{"compound": "cubic TaC", "system": "[001], [110] shear strain component = +1.5%", "method": "PBEsol", "density of electronic states g(E) within roughly 0.2 eV on either side of the Fermi level [states/eV per atom]": 0.310, "⟨v_F⟩ [10⁵ m/s]": 9.520, "isotropically averaged Drude plasma energy [eV]": 8.314, "ρ × λ (directional average) [10⁻¹⁶ Ω m²]": 6.919, "strain-induced change in total energy [meV per atom]": 1.521, "shearing stress (τ) [GPa]": 2.968, "observed": "unstrained TaC (Fm-3m): plasma energy = 7.9 eV (fit to optical phase data)"}
{"compound": "MgCdSi2Sb2P2", "space_group": "C2", "method": "HSE06", "remark": "doubtful: it includes the strain energy of another functional's geometry", "alloy formation enthalpy from the I-4 parent compounds MgCdSi2P4 and MgCdSi2Sb4 [meV per atom]": 56.21}
{"compound": "2H-CuAlO2", "space_group": "P63/mmc", "system": "(11-20) in-plane biaxial strain of -3.6%, no out-of-plane cell relaxation", "method": "r2SCAN+D3(BJ)-ATM", "remark": "without LO-TO splitting", "maximum zone-center phonon frequency (no LO-TO splitting) [cm-1]": 943, "observed": "unstrained CuAlO2 (delafossite, R-3m): highest zone-centre phonon = 767 cm⁻¹ (powder, Raman spectroscopy)"}
{"compound": "MgZn4S3Te2", "space_group": "Imm2", "system": "uniaxial [100] strain of +2%", "method": "PET-OMat-S (machine-learned potential)", "volume per atom [Å^3/atom]": 24.6}
{"compound": "wurtzite CdSe", "space_group": "P63mc", "system": "+1% biaxial strain in the (10-10) plane", "method": "Stillinger-Weber (force field)", "volume per atom [Å^3/atom]": 28.1, "observed": "unstrained CdSe (P63mc): volume = 28.05 Å³/atom (diffraction)"}
{"compound": "stannite-type CuMn2InSe4", "system": "(001) plane strained biaxially by -2.25%", "method": "B3LYP", "calculated minimum direct band gap [eV]": 2.101, "largest local spin magnetic moment μ_spin [μB]": 4.457, "strain-induced change in total energy [meV per atom]": 4.663, "average in-plane normal stress (+ tensile, − compressive) [GPa]": -1.287}
{"compound": "Hg3CdTe4", "space_group": "P-43m", "method": "r2SCAN", "remark": "doubtful", "average lattice thermal conductivity of the isotopically pure crystal at 300 K [W m-1 K-1]": 0.883}
{"compound": "W2NbCN2", "space_group": "Imm2", "method": "PBEsol+DMFT", "highest long-lived on-site d-electron moment in the paramagnetic (PM) phase [μB]": 0.000, "largest instantaneous d-shell magnetic moment [μB]": 1.597, "ratio of the quasiparticle effective mass to the band mass": 1.013}
{"compound": "Cs2GaScO4", "space_group": "P2/m", "method": "LDA", "effective mass of electrons [m₀]": 0.43}
{"compound": "CsAgBr2", "space_group": "R-3m", "method": "PBEsol", "ε(0)": 9.2}
{"compound": "Zn2Hg2SeTe3", "space_group": "P3m1", "method": "Stillinger-Weber (force field)", "bulk elastic modulus [GPa]": 49}
{"compound": "Mg2Be4SeS5", "space_group": "P1", "method": "HSE06", "calculated VBM–CBM gap [eV]": 3.93}
{"compound": "Fr2CdH4", "space_group": "I4/mmm", "system": "[001], [110] shear strain component = +3.6%", "method": "r2SCAN", "remark": "doubtful: two programs disagree under PBEsol", "lowest optical-branch frequency at the BZ center (negative for an imaginary mode) [cm-1]": -139.3}
{"compound": "In2Ga3AsBi4", "space_group": "R3m", "method": "PBEsol", "remark": "doubtful: the k-mesh, or the interpolation on it, may be too coarse; metallic, and in good metals electrons carry most of the heat; the lattice part leaves out scattering by electrons, so may be too high", "κ_l,avg (300 K) [W m-1 K-1]": 2.206, "κ_lat ⊥ c at 300 K [W m-1 K-1]": 2.616, "phonon thermal conductivity along the c-axis at 300 K [W m-1 K-1]": 1.385, "average lattice thermal conductivity of the isotopically pure crystal at 300 K [W m-1 K-1]": 2.211}
{"compound": "AlNi", "space_group": "R-3m", "method": "PBEsol", "lowest optical-branch frequency at the BZ center (negative for an imaginary mode) [cm-1]": 199.6}
{"compound": "Bi2ScAlO6", "space_group": "R-3", "method": "PBEsol", "direction-averaged hole mass m_h (harmonic mean) [m₀]": 1.317, "G_VRH [GPa]": 77.69, "Young's modulus (Voigt–Reuss–Hill average) [GPa]": 193.3, "elastic tensor component C11 [GPa]": 259.6, "elastic tensor component C12 [GPa]": 96.02}